Calculated properties

r²SCAN+U run on yttrium oxide (space group R-3c, rhombohedral), NM calculation finished: mean atomic volume = 14.6 Å³/atom; vs observed: Y2O3 (Ia-3): volume = 15.07 Å³/atom (298 K, diffraction)
r²SCAN+U run on Cu3 Fe1 O9 Rh2 Sc2 (space group P-6m2, hexagonal) finished: ρ_calc = 5.60 g cm⁻³, E_hull (compound itself excluded from the hull) = 31 meV atom⁻¹
DFT (r2SCAN) run on silver aluminate (space group I-4m2, tetragonal) finished: ρ_calc = 5.09 g cm⁻³, E_hull (compound itself excluded from the hull) = 141 meV atom⁻¹, cohesive energy per atom = 5.08 eV/atom
r²SCAN+rVV10 run on Pd2 Te3 (space group P6₃/mmc, hexagonal), NM calculation finished: E_form = -0.34 eV/atom
DFT (r2SCAN) run on rhombohedral boron carbide(11-20) surface (space group R-3m, rhombohedral) finished: surface formation energy = 2.87 J m-2
diffusion Monte Carlo on cohesion (with LDA's fixed nodes, against r²SCAN) run on ordered BeTe₀.₅Se₀.₅ (space group I-42d, tetragonal) finished: cohesive energy correction ΔE_coh from diffusion quantum Monte Carlo = -0.09 eV/atom
r²SCAN+DMFT at 600 K with a fixed double counting, paramagnetic run on Mn1 N1 Ti1 (space group P4/mmm, tetragonal), double counting: fixed, bands: r2scan, kelvin: 600 finished: band gap of the paramagnetic state from DMFT = 0.0 eV, largest dynamically screened local magnetic moment along a single axis in the paramagnetic phase (DMFT) = 0.88 μB, largest single-axis instantaneous local moment from dynamical mean-field theory = 2.10 μB
r²SCAN+rVV10 run on Be1 Hg1 Te2(0 1 0) surface (space group Pna2₁, orthorhombic) finished: surface formation energy = 0.35 J m-2